Calculated properties

Within PBEsol, the (111) surface of La3Mg [Pm-3m] (8.7 Å film) is found to have a calculated band gap of 0.0 eV.
Within GW (G0W0 from PBE), GeSnSi2O8 [P2/m, monoclinic] is found to have a calculated band gap of 4.7 eV.
A sheet of Sn4S2TeSe was studied in PW91, where its calculated band gap equals 0.7 eV.
A slab model of the (110) surface of CdAu2Ca (about 7 Å thick, with In for the outermost Ca) was studied in PBEsol, where its calculated band gap equals 0.0 eV.
AlSc5N6 [C2/m, monoclinic] was studied in HSE06+D3(BJ), where its calculated band gap equals 1.1 eV.
Within HSE06, HfGeSn4N8 [Pm, monoclinic] is found to have a calculated band gap of 1.6 eV.
The (010) surface of Sr2Si [Pnma] (10.2 Å film) was studied in HSE06@PBE, where its calculated band gap equals 0.5 eV.
Within revPBE, TaZrHfN3 [C2, monoclinic] is found to have a calculated band gap of 0.0 eV.
Within LDA, ZrHfGe2O8 [C222, orthorhombic] is found to have a calculated band gap of 2.7 eV.
In the lab, BaTiO3 (phase not stated) shows a band gap of 3.41 eV (polycrystal, thermal gap extrapolated to 0 K from high-temperature redox enthalpies, high-temperature equilibrium conductivity). rhombohedral BTO was studied in HSE06, where its calculated band gap equals 3.7 eV.
Within PBEsol, Al3Ir [P63/mmc, hexagonal] is found to have a calculated band gap of 0.0 eV.
Measurements on bulk IrMo (Pmma) find a band gap of 0 eV (a metal, no gap). Within PBEsol, a B19 IrMo(001) slab (9.7 Å film) is found to have a calculated band gap of 0.0 eV.
Within HSE06, Cd3S2Se [P3m1] is found to have a calculated band gap of 1.6 eV.
Experiment gives BaSrTi2O6 (alloy, Pm-3m) a band gap of 3.46 eV (film, optical absorption edge). BST50 (BaSrTi2O6) [Fm-3m, cubic] was studied in r²SCAN0, where its calculated band gap equals 4.4 eV.
Within HSE06@PBE, the (010) surface of GeSi2N4 [P21/m] (5.9 Å film) is found to have a calculated band gap of 3.0 eV.
Al2Ga2P3As [Cm] was studied in LDA, where its calculated band gap equals 1.4 eV.